DFT results

We ran r2SCAN on the (101) surface plane of NaCaMgAlS4 in No. 7 and found that its surface energy per unit area is 0.5 J/m².
We ran r²SCAN+rVV10 on CdBe2Te3 in No. 9 and found that its crystal density is 5.50 g cm⁻³, its energy relative to the most stable decomposition products is 24 meV atom⁻¹ and its E_coh per atom is 3.23 eV/atom.
When the (11-20) surface plane of Mg2Cd2InAsSe4 in No. 160 is calculated with r2SCAN, the IP is 5.7 eV.
When Cs2FeO4 in Pnma is calculated with r²SCANh, the mean atomic volume is 21 Å^3/atom.
We ran r2SCAN on the (210) surface of TiIr2Zn in Fm-3m and found that its work function is 4.2 eV.
We ran HSE06 on SrPdH6 in No. 216 and found that its calculated direct gap Eg^dir is 4.14 eV.
When TlLa2NbW2O12 in No. 15 is calculated with r2SCAN, the crystal density is 6.95 g cm⁻³, the energy relative to the most stable decomposition products is 39 meV atom⁻¹ and the E_coh per atom is 6.52 eV/atom.
When rhombohedral Ba2BiSbO6 is calculated with G0W0@r²SCAN, the calculated G0W0 direct quasiparticle gap is 4.39 eV.
When Ca2Pd3O8 in C2/m (no spin) is calculated with r²SCAN+rVV10, the formation energy from the elements is -1.5 eV/atom.
When ordered Sn0.5Ge0.5S2 in No. 121 is calculated with r²SCAN+rVV10, the B0 is 29 GPa.
When the (101) surface plane of ZnSiS3 in No. 136 is calculated with r2SCAN, the surface energy per unit area is 0.3 J/m².
When β-GaAlO3 is calculated with HSE06, the calculated E_gap is 5.2 eV. In experiments on GaAlO3 (alloy, R-3c), the band gap is 6.45 eV (film, XPS energy-loss onset).
When VP4 in No. 15 is calculated with r2SCAN, the B0 is 83 GPa.
We ran r2SCAN on Pb7GeTe8 in Fm-3m and found that its ε∞ is 26.34.
When ZnGa5Al6Nb3O24 in No. 8 is calculated with r2SCAN, the ε∞ is 4.40, the wavenumber of the softest optical phonon is -70 cm⁻¹, the maximum zone-center phonon frequency with LO-TO splitting is 855 cm⁻¹, the maximum principal value of the niobium Born effective charge tensor is 13.78 e and the highest principal index of refraction is 2.43.
We ran r2SCAN on Sc4Pt4Sb3Te in P-43m and found that its B0 is 114 GPa.